First-principles data

r²SCAN+D3(BJ)+SOC run on 1T-vanadium diselenide, +4.5% shear strain between [1-100] and [11-20] finished: net magnetic moment μ = 0.37 μ_B/atom
AM05 run on CoPdCu2In (P3m1) (remark: not the ground state) finished: net magnetic moment μ = 0.30 μ_B/atom
GGA-PBEsol run on SrRuPb2O6 (R-3) finished: net magnetic moment μ = 0.15 μ_B/atom
optB86b-vdW+SOC run on CuC2N2O2 (P-1) (remark: not the ground state) finished: net magnetic moment μ = 0.01 μ_B/atom
HISS run on BaMn2Sn2 (I4/mmm), +2.25% shear strain between [100] and [001] finished: net magnetic moment μ = 0.00 μ_B/atom
PBEsol+U+SOC run on Pb2Mn2S3Te (Pm) (remark: not the ground state) finished: net magnetic moment μ = 1.25 μ_B/atom
LDA run on CrRu2Pb (R-3m), on the lattice of CrRu2Sn finished: net magnetic moment μ = 0.00 μ_B/atom
GGA-PBEsol run on HfMnAu4 (C2/m), +3% shear strain between [010] and [100] finished: net magnetic moment μ = 0.70 μ_B/atom
TPSS run on TiAg (Pm-3m) finished: net magnetic moment μ = 0.51 μ_B/atom
GGA-PBEsol run on WMoNiAl (F-43m), on the lattice of TaMoNiAl finished: net magnetic moment μ = 0.00 μ_B/atom
LDA run on rhombohedral LaFeO3 (R-3c), -1% uniaxial strain along [0001] finished: net magnetic moment μ = 0.78 μ_B/atom; vs experiment: unstrained LaFeO3 (orthorhombic perovskite, Pnma): saturation moment per atom = 0.0088 μB (single crystal, in a saturating field, weak ferromagnetic moment of canted antiferromagnet, bulk)
r²SCAN run on YNi2Al3 (P6/mmm), on the lattice of YPd2Al3 finished: net magnetic moment μ = 0.00 μ_B/atom
v2-sregTM run on MnAl (Pm-3m) finished: net magnetic moment μ = 1.36 μ_B/atom
PBEsol+SOC run on PdFeOTe (P4/nmm), at 4.5 GPa finished: net magnetic moment μ = 0.74 μ_B/atom
GGA-PBEsol run on MgMnPt2 (Pmmm), at 1.5 GPa finished: net magnetic moment μ = 0.00 μ_B/atom
GGA-PBEsol run on Ta4TiC2N3 (P3m1) finished: net magnetic moment μ = 0.06 μ_B/atom
WC run on MoFe2ScN (P4/mmm) finished: net magnetic moment μ = 0.00 μ_B/atom
PBEsol+SOC run on Ag2MnSnSe4 (I-42m) finished: net magnetic moment μ = 0.62 μ_B/atom
r²SCAN run on Cr4Te3Se5 (R3) finished: net magnetic moment μ = 0.88 μ_B/atom
GGA-PBEsol run on NaMoTl2F6 (Fm-3m), +2% biaxial strain in the (111) plane, other dimensions held finished: net magnetic moment μ = 0.30 μ_B/atom
GGA-PBEsol run on MnRu2Al (R-3m) finished: net magnetic moment μ = 0.00 μ_B/atom
optB88-vdW run on D022 VPd3 (I4/mmm), +1% biaxial strain in the (001) plane finished: net magnetic moment μ = 0.16 μ_B/atom
mBEEF run on TaCo2Al (Fm-3m), -1.5% uniaxial strain along [110] finished: net magnetic moment μ = 0.50 μ_B/atom; vs experiment: unstrained TaCo2Al (Fm-3m): saturation moment per atom = 0.375 μB
HSE06 run on Pt8NiPd (P4/m), +1.6% biaxial strain in the (001) plane, other dimensions held finished: net magnetic moment μ = 0.56 μ_B/atom
r²SCAN+SOC run on Re2SSeTe2 (P3m1) (remark: doubtful) finished: net magnetic moment μ = 0.19 μ_B/atom
LC-ωPBE run on VSn2I6 (C2/m) finished: net magnetic moment μ = 0.33 μ_B/atom
rVV10 run on ZrVI6 (P-31m) (remark: not the ground state) finished: net magnetic moment μ = 0.37 μ_B/atom
r²SCAN run on FeMn4 (I4/m) finished: net magnetic moment μ = 0.00 μ_B/atom
GGA-PBEsol run on W2Co3Al (Cmmm), on the lattice of Ti2Co3Al finished: net magnetic moment μ = 0.11 μ_B/atom
optB88-vdW+SOC run on Cr2FeAl (Pmmm) (remark: doubtful: the run may have ended in a false, metastable or unconverged electronic or spin state) finished: net magnetic moment μ = 0.00 μ_B/atom
HISS run on LaEu3Fe4C4 (I4mm) finished: net magnetic moment μ = 2.13 μ_B/atom
mBEEF run on LaCo2Ge2 (I4/mmm), on the lattice of LaAu2Ge2 finished: net magnetic moment μ = 0.56 μ_B/atom